DFT results

Task: estimate the r2SCAN result for InWCa2O6 (space group Fm-3m) (at 4 GPa).
Answer: calculated band gap 0.0 eV

Q: What does r2SCAN give for CoPdO2 delafossite (-1% uniaxial strain along [0001])?
A: The calculated band gap is 0.0 eV.
As measured, unstrained CoPdO2 (delafossite, R-3m) has a band gap of 0 eV (metallic, no gap).

Task: estimate the r2SCAN result for CoZrHfSi2 (space group I-4m2).
Answer: calculated band gap 0.0 eV

Q: What does r²SCAN+SOC give for Ti6C (space group P-31m) (on the lattice of Hf6C)?
A: The calculated band gap is 0.0 eV.

Task: estimate the HSE06 result for MoCo3Si4 (space group R3).
Answer: calculated band gap 0.0 eV

Q: What does HSEsol give for KHSO3 (space group P-1)?
A: The calculated band gap is 6.3 eV.

Task: estimate the PBEsol result for Sn2MgPbS4 (space group Cmmm).
Answer: calculated band gap 0.0 eV

Q: What does HISS give for Co2PtSc (space group P4/mmm) (spins parallel)?
A: The calculated band gap is 0.0 eV.

Q: What does HSE06+D3 give for SnZrTe4 (space group Cmc2_1) (+2.25% uniaxial strain along [010])?
A: The calculated band gap is 0.7 eV.

Task: estimate the PBEsol result for lithium triniobate (space group P2_1/c).
Answer: calculated band gap 3.2 eV
Experimentally, LiNb3O8 (P21/c) has a band gap of 3.89 eV (powder, optical absorption edge).

Q: What does PBEsol give for karelianite (vanadium sesquioxide) (+1.12% shear strain between [0001] and [11-20])?
A: The calculated band gap is 0.0 eV.
Experimentally, unstrained V2O3 (monoclinic, antiferromagnetic insulator, C2/c) has a band gap of 0.75 eV (single crystal, optical conductivity).

Task: estimate the r2SCAN result for Sn2Pb4Se5Te (space group P3m1).
Answer: calculated band gap 0.2 eV

Task: estimate the HSE06 result for Ni8Fe3Mn (space group Fmmm) (+1.5% shear strain between [001] and [010]).
Answer: calculated band gap 0.0 eV

Q: What does HSE06 give for Zr2Ni4GaSb (space group P-3m1) (-1% uniaxial strain along [1-100])?
A: The calculated band gap is 0.0 eV.

Task: estimate the HSE06 result for La4Eu4Sb3As (space group Amm2).
Answer: calculated band gap 0.0 eV

Task: estimate the r²SCAN+rVV10 result for SnCu2Se2Te (space group Imm2).
Answer: calculated band gap 0.0 eV